Simulation summary

| Formula | Symmetry | lab value | Theory | Mean atomic volume [Å^3/atom] |
|---|---|---|---|---|
| chalcopyrite BeSiAs2 | No. 122 | - | r²SCAN | 18.9 |
| SrV2O6 | C2/m | SrV2O6 (Pnma): volume 12.49 Å³/atom (diffraction) | LDA | 12.3 |
| orthorhombic Pb2CdSn2SeTe4 | No. 38 | - | PET-OMAD-S (machine-learned potential) | 30.3 |
| trigonal IrNi3Se8 (iridium nickel selenide) | No. 164 | - | rVV10 | 19.6 |
| trigonal intermetallic Fe2Mn | No. 164 | - | GGA-PBEsol | 10.7 |
| tetragonal Sr2GeO4 | No. 139 | - | r²SCAN | 13.0 |
| tetragonal PbGeTe6 | No. 123 | - | GGA-PBEsol | 30.6 |
| fluorite CeO2 | - | volume 13.20 Å³/atom (diffraction) | r2SCAN+SOC | 13.4 |
| orthorhombic ordered In0.2Al0.8P0.6As0.4 | No. 44 | - | GFN1-xTB (tight binding) | 22.3 |
| VPt3 | P63/mmc | VPt3 (Pm-3m): volume 14.49 Å³/atom (diffraction) | r²SCAN | 14.7 |
| monoclinic GeO2 | No. 12 | GeO2 (P42/mnm): volume 9.21 Å³/atom (diffraction) | GGA-PBEsol | 10.0 |
| orthorhombic Al5NP4 | No. 44 | - | GFN1-xTB (tight binding) | 19.5 |